- MgMnTe2 (P-4m2): PBE0 largest local spin magnetic moment μ_spin 4.463 μ_B
- CoNa2O4Pb (No. 12): PBE largest local spin magnetic moment μ_spin 2.608 μ_B
- alpha-MnTe (P63/mmc): PBE largest local spin magnetic moment μ_spin 3.987 μ_B, mean carrier speed at the Fermi energy 2.919 10⁵ m/s [measured: ordered moment = 4.35 μB (single crystal, for Mn, single-crystal neutron diffraction at 90 K)]
- Zr2Mo5CrN8 (P2/m), +3.6% biaxial strain in the (001) plane: PBEsol (remark: doubtful) largest local spin magnetic moment μ_spin 1.732 μ_B, strain energy per atom 43.99 meV/atom
- F4FeMg (No. 65), -0.75% uniaxial deformation along [001]: PBE+U largest local spin magnetic moment μ_spin 3.814 μ_B, strain energy per atom 0.275 meV/atom, σ (uniaxial, tension positive) -0.852 GPa
- AgGeO5V (No. 15): r2SCAN largest local spin magnetic moment μ_spin 0.000 μ_B
- AlF6NaNi (No. 150): PBE+U largest local spin magnetic moment μ_spin 1.860 μ_B
- CuFe2O8Sb2 (No. 2): r2SCAN largest local spin magnetic moment μ_spin 3.670 μ_B
- CaCrO7Ti2 (No. 11): PBE+U largest local spin magnetic moment μ_spin 2.160 μ_B
- F9Mn2NaPb (No. 15): r2SCAN largest local spin magnetic moment μ_spin 3.820 μ_B
- ordered VS1.5Se0.5 (No. 156), same cell size and shape as Hf2S3Se: vdW-DF-C09 largest local spin magnetic moment μ_spin 1.281 μ_B
- CrCl3 (chromium(III) chloride), 2D form, biaxial in-plane strain ε = +1%: HSE06 largest local spin magnetic moment μ_spin 2.994 μ_B
- Sr2NiWO6 (I4/m): r2SCAN largest local spin magnetic moment μ_spin 1.690 μ_B [measured: ordered moment = 1.9 μB (for Ni, give or take 0.2, at 1.5 K, by neutron diffraction, on a powder)]
- CdMnTe2 (No. 31): LDA (remark: not the ground state) largest local spin magnetic moment μ_spin 4.698 μ_B
- Ho2O2S (holmium oxysulfide) (No. 164): rSCAN largest local spin magnetic moment μ_spin 3.908 μ_B [measured: ordered moment = 7.9 μB (for Ho, 1.5 K)]
- CuAs2O4 (copper(II) metaarsenite) (No. 135): PBEsol largest local spin magnetic moment μ_spin 0.606 μ_B
- NaYVO4 (Pbcm): PBE+U largest local spin magnetic moment μ_spin 0.990 μ_B
- Mg4Ni6O12Sb (No. 1): PBE+U largest local spin magnetic moment μ_spin 2.080 μ_B
- BrINi (No. 160), (0001) plane strained biaxially by +1%: rev-vdW-DF2 largest local spin magnetic moment μ_spin 1.236 μ_B, strain energy per atom 1.371 meV/atom, average in-plane stress (tensile positive) 0.928 GPa
- K2Mn2O7Sb2 (No. 164): r2SCAN largest local spin magnetic moment μ_spin 3.750 μ_B
- CoCuGd4O8 (No. 65): PBE+U largest local spin magnetic moment μ_spin 6.850 μ_B
- HfO4V (No. 31): LDA largest local spin magnetic moment μ_spin 0.767 μ_B
- AgCrS2 (R3m), -1% uniaxial strain along [0001]: PBE+U largest local spin magnetic moment μ_spin 3.132 μ_B [measured: unstrained AgCrS2 (R3m): ordered moment = 2.66 μB (for Cr, 1.5 K, neutron powder diffraction)]
- Ag2AlCo (No. 156): revTPSS (remark: doubtful) largest local spin magnetic moment μ_spin 1.294 μ_B
- H2FeO2, sheet, -1% biaxial strain in its plane: r2SCAN largest local spin magnetic moment μ_spin 3.669 μ_B
- rhodochrosite (manganese carbonate): PBE largest local spin magnetic moment μ_spin 4.393 μ_B [measured: ordered moment = 5 μB (calcite, for Mn)]
- Ca3CoFO4 (No. 140): PBE+U largest local spin magnetic moment μ_spin 2.960 μ_B
- Fe3GaO6 (No. 146), same cell size and shape as InFe3O6: PBEsol largest local spin magnetic moment μ_spin 3.789 μ_B
- CdMnSe2 (R3m): PBE0 (remark: not the ground state) largest local spin magnetic moment μ_spin 4.529 μ_B
- spinel In2MnO4: PBE largest local spin magnetic moment μ_spin 3.991 μ_B
- AgLi2O3V (No. 136): r2SCAN largest local spin magnetic moment μ_spin 1.330 μ_B
- BaCu4Eu2Si16 (No. 139): PBE+U largest local spin magnetic moment μ_spin 6.710 μ_B